orthorhombic BAlAsSb in Pmm2, No. 25 was studied in MACE-MPA-0 (machine-learned potential), where its lowest optical phonon at the zone centre (negative if imaginary) equals 85.16 cm⁻¹.

monoclinic InAl2AsSb2 in Cm, No. 8 was studied in HSE06@PBE, where its calculated band gap equals 1.2 eV.

Within DFT-PBEsol, Si5C2Ge3 in I-4m2 (+3% biaxial strain in the (001) plane, other dimensions held) is found to have a density of states within about 0.2 eV of the Fermi level of 0.112 states/eV per atom.

Within DFT-PBE, hexagonal TaNbP2 in P-6m2, No. 187 is found to have a density of states within about 0.2 eV of the Fermi level of 0.183 states/eV per atom, a mean Fermi velocity of 3.354 10⁵ m/s, a shear modulus (Hill average) of 120.5 GPa, a Young's modulus (Hill average) of 299.3 GPa, an elastic constant C11 of 278.3 GPa and an elastic constant C12 of 112.5 GPa.

trigonal InGa5As5Sb in P3m1, No. 156 was studied in MACE-MPA-0 (machine-learned potential), where its volume equals 26 Å³/atom.

Within DFT-r2SCAN, CoSi2 in Cmce is found to have a density of states within about 0.4 eV of the Fermi level of 0.267 states/eV per atom.

calcite-type GaBO3 in R-3c was studied in DFT-PBE, where its volume equals 9 Å³/atom. When GaBO3 (R-3c) is measured, the volume is 8.53 Å³/atom (100 K, diffraction).

Within DFT-PBE, WC-type molybdenum phosphide (biaxially strained by +2% in the (10-10) plane, cell otherwise fixed) is found to have a lowest optical phonon at the zone centre (negative if imaginary) of 358.5 cm⁻¹.